Computed values

## FePdSi2 (space group P21)
RPBE results
remark: doubtful: it includes the strain energy of another functional's geometry
formation enthalpy: -0.34 eV atom⁻¹

## PbSn (space group Pmma)
PBEsol results
formation enthalpy: 0.18 eV atom⁻¹

## Ti<sub>7</sub>CrCN<sub>3</sub> (space group C2)
PBEsol results
formation enthalpy: -1.16 eV atom⁻¹

## WSiGe (space group Cmmm)
PET-OMAD-S (machine-learned potential) results
formation enthalpy: -0.21 eV atom⁻¹

## Nb<sub>3</sub>WS<sub>5</sub>Te<sub>3</sub> (space group Cm)
PBE+D3(BJ) results
formation enthalpy: -0.83 eV atom⁻¹

## MgZn<sub>3</sub>Si<sub>4</sub>N<sub>8</sub> (space group P1)
BLYP results
formation enthalpy: -1.02 eV atom⁻¹

## ordered Hf<sub>0.25</sub>Zr<sub>0.75</sub>S<sub>3</sub>, freestanding sheet
PBE results
remark: doubtful: it includes the strain energy of another functional's geometry
formation enthalpy: -1.23 eV atom⁻¹

## LiCoF4 (space group P21/c)
WC results
remark: not the ground state; doubtful: it includes the strain energy of another functional's geometry
formation enthalpy: -2.18 eV atom⁻¹

## In3Al4GaAs8 (space group Amm2)
LDA results
formation enthalpy: -0.34 eV atom⁻¹

## Ca<sub>3</sub>Ag<sub>3</sub>Sb<sub>2</sub>As (space group P-62m)
r2SCAN results
remark: doubtful: it includes the strain energy of another functional's geometry
formation enthalpy: -0.80 eV atom⁻¹

## Co2GeSi (space group C2/m)
MACE-MPA-0 (machine-learned potential) results
formation enthalpy: -0.35 eV atom⁻¹

## RbKNb2O6 (space group Amm2)
PBE results
remark: doubtful: it includes the strain energy of another functional's geometry
formation enthalpy: -2.46 eV atom⁻¹

## beta1-Cu<sub>3</sub>Al (space group Fm-3m)
r2SCAN results
remark: doubtful: it includes the strain energy of another functional's geometry
formation enthalpy: -0.18 eV atom⁻¹
lab value: Cu3Al (phase not stated): formation enthalpy -16.8 kcal/mol (298 K)

## NiAgCu<sub>2</sub> (space group P-3m1)
PBE results
formation enthalpy: 0.13 eV atom⁻¹

## fluorite-type platinum dialuminide (space group Fm-3m)
MS2 results
remark: doubtful: it includes the strain energy of another functional's geometry
formation enthalpy: -0.83 eV atom⁻¹
lab value: formation enthalpy -252 kJ/mol (quoted from the de Boer and Pretorius compilations)

## CoAgAs<sub>2</sub> (space group P-3m1)
LDA results
remark: doubtful: it includes the strain energy of another functional's geometry
formation enthalpy: -0.03 eV atom⁻¹